{"compound": "CsNa2Bi", "space_group": "R-3m", "method": "LDA", "remark": "doubtful: it includes the strain energy of another functional's geometry", "formation energy [eV/atom]": -0.41}
{"compound": "Sr2Ag2MnO2Se2", "space_group": "I4/mmm", "method": "r²SCAN", "formation energy [eV/atom]": -1.70}
{"compound": "Sr2ZrPbO6", "space_group": "C2/m", "method": "r²SCAN", "formation energy [eV/atom]": -2.76}
{"compound": "Bi2S2Se", "space_group": "Immm", "method": "WC", "formation energy [eV/atom]": -0.32}
{"compound": "In13C2", "space_group": "R-3m", "method": "BEEF-vdW", "formation energy [eV/atom]": 0.44}
{"compound": "C2HgN2Te2", "space_group": "Cmce", "method": "LDA", "remark": "doubtful: it includes the strain energy of another functional's geometry", "formation energy [eV/atom]": 0.67}
{"compound": "Cs2BaCd2Se4", "space_group": "C2/m", "method": "rSCAN", "remark": "doubtful: it includes the strain energy of another functional's geometry", "formation energy [eV/atom]": -1.35}
{"compound": "RbKPb2As2", "space_group": "P3m1", "method": "HSE06", "formation energy [eV/atom]": -0.39}
{"compound": "scandium oxide", "space_group": "C2/m", "method": "PBEsol", "formation energy [eV/atom]": -3.59, "observed": "Sc2O3 (Ia-3): formation enthalpy = -1908 kJ/mol (298 K, Kubaschewski thermochemical tables)"}
{"compound": "CsRbSn2O3", "space_group": "R-3m", "method": "r2SCAN-L", "formation energy [eV/atom]": -1.56}
{"compound": "TaNb5C3Se6", "space_group": "Cm", "method": "r²SCAN", "remark": "doubtful: it includes the strain energy of another functional's geometry", "formation energy [eV/atom]": -0.93}
{"compound": "ordered Cd0.75Zn0.25S0.25Te0.25Se0.5", "space_group": "Amm2", "method": "vdW-DF2", "formation energy [eV/atom]": -0.58}
{"compound": "ScNi5", "space_group": "P6/mmm", "method": "PBEsol", "formation energy [eV/atom]": -0.29}
{"compound": "PbGeAs2", "space_group": "I-42d", "method": "OFR2", "formation energy [eV/atom]": 0.08}
{"compound": "Nb3TiC2N2", "space_group": "P3m1", "method": "MS-B86bl", "remark": "doubtful: it includes the strain energy of another functional's geometry", "formation energy [eV/atom]": -0.86}
{"compound": "Cd6Se5Te", "space_group": "P-3m1", "method": "vdW-DF-C09", "remark": "doubtful: it includes the strain energy of another functional's geometry", "formation energy [eV/atom]": -0.47}